At the r2SCAN+rVV10 level, C$_{14}$H$_8$S$_4$ (DB-TTF) [P$\bar{1}$] shows an electron effective mass m* of 4.50 m0. According to r2SCAN meta-GGA, ordered AlAs$_{0.5}$P$_{0.5}$ [P$\bar{4}$m2] has an electron effective mass m* of 0.32 m0. According to r2SCAN meta-GGA, Sr$_2$CaMoO$_6$ [Fm$\bar{3}$m] has an electron effective mass m* of 0.96 m0. According to r2SCAN meta-GGA, Fr$_3$FeH$_6$ [Fm$\bar{3}$m] has an electron effective mass m* of 0.66 m0. According to r2SCAN+rVV10, RbKSnSe$_2$S [P$\bar{1}$] has an electron effective mass m* of 0.45 m0. According to r2SCAN+rVV10, KPaBr5 [C2/c] has an electron effective mass m* of 20.00 m0. At the r2SCAN meta-GGA level, LiEu(SO$_4$)$_2$ [P$\bar{4}$n2] shows an electron effective mass m* of 8.00 m0. According to r2SCAN+rVV10, Ni2P2Se3S3 [P1] has an electron effective mass m* of 2.90 m0. According to r2SCAN meta-GGA, Ca$_4$CdO$_5$ [C2/m] has an electron effective mass m* of 0.47 m0. At the r2SCAN+rVV10 level, C$_{15}$H$_{14}$ClN [Cc] shows an electron effective mass m* of 29.00 m0. According to r2SCAN+U, Li2FeSiO4 [Pmn21] has an electron effective mass m* of 0.71 m0. According to r2SCAN+rVV10, TbBrCl$_2$ [C2/m] has an electron effective mass m* of 1.10 m0. At the r2SCAN+rVV10 level, Tl$_3$Bi$_2$InS$_6$ [C2/m] shows an electron effective mass m* of 0.24 m0. At the r2SCAN+rVV10 level, Rb$_2$AsHCl$_6$ [Cm] shows an electron effective mass m* of 1.00 m0. At the r2SCAN+rVV10 level, C15H11BrN2O [P-1] shows an electron effective mass m* of 4.10 m0. According to r2SCAN meta-GGA, potassium manganese hydride (K2MnH9) [P-62m] has an electron effective mass m* of 3.30 m0. At the r2SCAN+rVV10 level, Sr4SnI4 [C2/m] shows an electron effective mass m* of 0.41 m0. At the r2SCAN+U level, CrTi(PO$_4$)$_3$ [P1] shows an electron effective mass m* of 6.10 m0. According to r2SCAN+rVV10, GaAs (gallium monoarsenide) [P4$_2$/mnm] has an electron effective mass m* of 0.23 m0. In the lab, GaAs (zinc blende, F-43m) shows an electron mass of 0.067 m_e (literature value). At the r2SCAN meta-GGA level, LiScNiGe [F$\bar{4}$3m] shows an electron effective mass m* of 0.89 m0. According to r2SCAN meta-GGA, AuSbO$_4$ [Cc] has an electron effective mass m* of 0.42 m0. At the r2SCAN+U level, glaserite-type Na$_3$Fe(PO$_4$)$_2$ shows an electron effective mass m* of 45.00 m0. According to r2SCAN+rVV10, PtSeS [P3m1] has an electron effective mass m* of 0.29 m0. At the r2SCAN+rVV10 level, BaYCuTe$_2$S [Cmcm] shows an electron effective mass m* of 0.44 m0. According to r2SCAN+rVV10, Ba$_3$NBr$_3$ [C2/m] has an electron effective mass m* of 0.41 m0. At the r2SCAN+rVV10 level, TlCa$_2$BiCl$_8$ [P2/m] shows an electron effective mass m* of 1.10 m0. At the r2SCAN+rVV10 level, ZnIn$_2$Te$_2$S$_2$ [C2] shows an electron effective mass m* of 0.20 m0. According to r2SCAN+U, LiCa$_3$FeO$_6$ [R$\bar{3}$c] has an electron effective mass m* of 3.40 m0. At the r2SCAN meta-GGA level, CuScS$_2$ [C2/m] shows an electron effective mass m* of 1.00 m0. According to r2SCAN+rVV10, Na$_2$LiSrBr$_5$ [Cmc2$_1$] has an electron effective mass m* of 0.37 m0. According to r2SCAN+rVV10, Rb2K2BeAs2 [R-3m] has an electron effective mass m* of 0.29 m0. According to r2SCAN meta-GGA, InPO$_4$ (indium orthophosphate) [C222$_1$] has an electron effective mass m* of 0.51 m0.